First-principles data

Compound & Space group & Case & Theory & Result & measured \\
\hline
AlTa3O9 & P-6c2 & - & HSE06 & calculated E_gap 5.78 eV & - \\
La3GaO6 & Cmc21 & - & HSE06 & calculated E_gap 5.48 eV & - \\
CaLaO2(O2) & Cm & - & r2SCAN+rVV10 & shear modulus G 29 GPa; Young's modulus E 77 GPa & - \\
Al(SeH)Se & Pca21 & (010) surface & r2SCAN & surface formation energy 0.03 J m⁻² & - \\
Mg2MnWO6 & R3 & - & HSE06 & calculated E_gap 3.37 eV & - \\
Fe2AlB2 & Cmmm & (041) surface & r2SCAN & work function Φ 4.65 eV & - \\
HfSe & P-6m2 & - & G0W0@HSE06 with spin-orbit coupling & G0W0 class margin 0.48 eV & - \\
ordered Sn0.5Ge0.5O2 & Cmmm & (100) surface & r2SCAN & surface formation energy 1.35 J m⁻² & - \\
cotunnite-type strontium hydride & - & - & r2SCAN & bulk modulus 39 GPa & SrH2 (P63/mmc): bulk modulus 42.4 GPa (extrapolated to zero pressure from above about 7 GPa, at room temperature, by x-ray diffraction under compression, on a powder) \\
Mg4Cu & P4/nbm & - & r2SCAN & bulk modulus 43 GPa & - \\
B2 RuGa & Pm-3m & - & r2SCAN & total magnetic moment per atom 0.00 μ_B/atom & - \\
Li2BaP2 & I4/mmm & - & r2SCAN+rVV10 & ρ 3.59 g/cm3; E_hull (compound itself excluded from the hull) -30 meV per atom; cohesive energy 3.52 eV per atom & - \\